How well do first-principles methods describe lepidocrocite (FeO2H) (Cmcm)?

Formation energy
- calculated, r²SCAN: -1.38 eV/atom
- calculated, r2SCAN+U: -1.428 eV/atom
- calculated, r2SCAN+U+rVV10: -1.433 eV/atom
- expt.: -552 kJ/mol, or -1.43 eV/atom (formation enthalpy, lepidocrocite (γ))

Volume
- calculated, r²SCAN: 8.7 Å³/atom
- calculated, r2SCAN+U: 8.8 Å³/atom
- calculated, r2SCAN+U+rVV10: 8.72 Å³/atom
- expt.: 9.26 Å³/atom (diffraction)

Density
- calculated, r2SCAN+U+rVV10: 4.23 g/cm³
- calculated, r²SCAN: 4.24 g/cm³
- calculated, r2SCAN+U: 4.19 g/cm³
- expt.: 4.09 g/cm³ (lepidocrocite, specific gravity)
- expt.: 3.973 g/cm³ (γ (lepidocrocite), 298 K, X-ray density)
- expt.: 4 g/cm³ (lepidocrocite, specific gravity)
- expt.: 4.1 g/cm³ (lepidocrocite (gamma), mineral specific gravity)